First-principles data

crystal  symmetry  system  experimental value  method  remark  result
LiNbO3-type ZnSnO3  -  +3% biaxial strain parallel to (11-20), zero out-of-plane strain  -  PBEsol  without LO-TO splitting  highest zone-center phonon 610 cm-1
Ba2TiMnO6  Fm-3m  -  -  r2SCAN+rVV10  not the ground state  volume 12.2 Å³/atom
Fr5CuO2Te  P4/mmm  -1% isotropic strain within the (110) plane  -  r2SCAN+D3(BJ)-ATM  -  volume 39.2 Å³/atom
HfPd2P2  P-3m1  -  -  SevenNet-0 (machine-learned potential)  -  formation energy -0.88 eV/atom
Ca4SnGeP4  Cm  -  -  r²SCAN  -  density 3.357 g/cm³; mean distance to the nearest neighbour 2.654 Å; lattice constant a 19.36 Å; lattice constant b 3.865 Å; lattice constant c 6.287 Å; β of the conventional cell 90.65 °
Ba2Au4ZnGaIn2  C222  -  -  PBEsol+D3(BJ)  -  density of states within about 0.2 eV of the Fermi level 0.549 states/eV per atom
NbSe2  P63/mmc  -  -  HSE06+D3(BJ)  -  lowest optical phonon at the zone centre (negative if imaginary) 28.30 cm⁻¹
YHfTiIr2  F222  -  -  PET-OMat-S (machine-learned potential)  -  volume 20.7 Å³/atom
CaYPS  R3m  -  -  LDA+SOC  -  calculated smallest direct gap 1.099 eV
ordered Sn2.5Si1.5Pb  R3m  -  -  MN15-L  -  density of states within about 0.2 eV of the Fermi level 0.310 states/eV per atom
In3AlP4  P-4m2  -  In3AlP4 (alloy, P63mc): band gap = 2.05 eV (nanostructure, 300 K, cathodoluminescence)  WC  -  calculated band gap 0.96 eV
LuSbO4  I41/a  cell parameters taken from LaSbO4  -  HISS  -  lowest optical phonon at the zone centre (negative if imaginary) 59.45 cm⁻¹